[DFT (r2SCAN)] ordered Ga0.5Al0.5As0.5P0.5 (Cc): modulus of rigidity = 50 GPa, modulus of elasticity = 125 GPa
[DFT (r2SCAN)] Co5Fe6Mn (Cmmm): max. atomic moment = 3.08 μ_B, saturation magnetization = 2.47 T, absolute value of the spin polarization at EF = 45 %, E(lowest non-FM order) − E(FM) = 58 meV per magnetic atom
[PBEsol against the same mixture relaxed again] Al2Ca4Si2O11 (C2), compare: mixture: ΔE vs. competing-phase mixture (PBEsol) = 21 meV per atom
[DFT (r2SCAN)] orthorhombic TiGdO3: cell volume per atom = 11.7 Å^3/atom
[DFT (r2SCAN)] SnZn2S4 (101) (I-42m): surface energy = 0.38 J/m2
[DFT (r2SCAN)] terbium orthoferrite (Pnma): modulus of rigidity = 88 GPa, modulus of elasticity = 230 GPa
[DFT (r2SCAN)] AuCa2Si2 (011) (Immm): surface energy = 0.76 J/m2
[DFT (r2SCAN)] InMn2Ge (I4mm): ΔHf = -0.04 eV per atom
[DFT (r2SCAN)] CdLuCsTe3 (010) (Cmcm) (remark: may be polar): surface energy = 0.54 J/m2
[hybrid DFT (HSE06)] Hg3Cs2I8 (Cm): theoretical Eg^dir = 2.70 eV
[DFT (r2SCAN)] AlNb2B6 (P6/mmm): B0 = 247 GPa
[DFT (r2SCAN)] Na2H(BH4) (Cm) (remark: the crystal is unstable): H2 release energy = 0.64 eV per molecule
[hybrid DFT (HSE06)] gallium orthovanadate (P2/c): theoretical band gap = 2.82 eV
[hybrid DFT (HSE06)] CuRa2SeO6 (I4/mmm): max. atomic moment = 0.74 μ_B, saturation magnetization = 0.00 T, E(lowest non-FM order) − E(FM) = -26 meV per magnetic atom
[DFT (r2SCAN)] Ga2Ta3 (221) (P4/mbm): surface energy = 2.56 J/m2
[diffusion Monte Carlo on cohesion (with LDA's fixed nodes, against r2SCAN+rVV10)] CaRb2F4 (I4/mmm): ΔE_coh (DMC − DFT) = -0.13 eV per atom
[DFT (r2SCAN)] KRbSiO3 (Ama2): magnetization M = 0.00 μB per atom
[r2SCAN+U+rVV10] Tl4Ni7P6O24 (Cm): cell volume per atom = 12.0 Å^3/atom [expt.: volume 12.13 Å³/atom (diffraction)]
[DFT (r2SCAN)] CrVO4-type vanadium(III) orthophosphate: cell volume per atom = 10.7 Å^3/atom [expt.: volume 10.65 Å³/atom (diffraction)]
[hybrid DFT (HSE06)] tetralithium diphosphate (P-1): theoretical band gap = 7.66 eV
[DFT (r2SCAN)] LiCdCl3 (C2/m): cell volume per atom = 22.6 Å^3/atom
[hybrid DFT (HSE06)] tristrontium aluminate (C2/m): theoretical Eg^dir = 4.69 eV, theoretical SOC-corrected band gap = 4.54 eV [expt.: Sr3Al2O6 (Pa-3): band gap 6.3 eV]
[DFT (r2SCAN)] HoPdAl (P-62m), (11-21) surface: surface energy = 1.32 J/m2
[DFT (r2SCAN)] Fe13Rh3 (P4/mmm): magnetization M = 2.45 μB per atom